Simulation summary

formula, space group, system, theory, remark, volume [Å³ per atom], measured
rock-salt LiCl, Fm-3m, -, PET-OMAD-S (machine-learned potential), -, 16.2, volume = 17.00 Å³/atom (diffraction)
Sb2S2Te, I41md, -, DFT-PBE, doubtful: it relaxed to a cell whose proportions differ from the given one's by over 8%, 37.5, -
TaAl5, "R-3c, No. 167", under uniaxial strain of +1.5% in the [0001] direction, EAM (force field), doubtful: it relaxed to a cell whose proportions differ from the given one's by over 8%, 17.0, -
ordered Hf0.5Ti0.5O2, "P2_1/m, No. 11", under biaxial strain of +2.4% in the (010) plane, DFT-PBE, -, 12.3, -
nickel monoaluminide, "R-3m, No. 166", -, EAM (force field), -, 12.2, NiAl (Pm-3m): volume = 11.96 Å³/atom (diffraction)
AgCu3O2, "R-3m, No. 166", -, DFT-PBE, -, 15.0, -
ordered Cd0.5Zn0.5S, "Pm, No. 6", -, PET-OMat-S (machine-learned potential), -, 23.1, -
simple cubic bismuth, -, -, PW91, -, 35.4, Bi (R-3m): volume = 35.38 Å³/atom (diffraction)
HfTa3NbC5, "Imm2, No. 44", -, DFT-PBE, -, 11.5, -
Sr2HfNbO6, "I4/m, No. 87", -, MACE-MPA-0 (machine-learned potential), -, 13.8, -
SnPbGe2, "Pmn2_1, No. 31", under biaxial strain of -1% in the (001) plane, DFT-r2SCAN, -, 29.9, -
rubidium hydroxide, "Cmcm, No. 63", -, DFT (LDA), -, 14.6, -
AuPdIn, "F-43m, No. 216", -, RPBE, -, 22.1, -
Fe2GaN3, "Imm2, No. 44", -, DFT-PBE, -, 10.3, -
cubic SrZrO3, Pm-3m, at 4.5 GPa, rigid-ion Morse (force field), -, 14.1, SrZrO3 (Pnma) at ambient pressure: volume = 13.79 Å³/atom (diffraction)
MnP-type PdGe, Pnma, -, AM05, -, 15.9, volume = 15.75 Å³/atom (diffraction)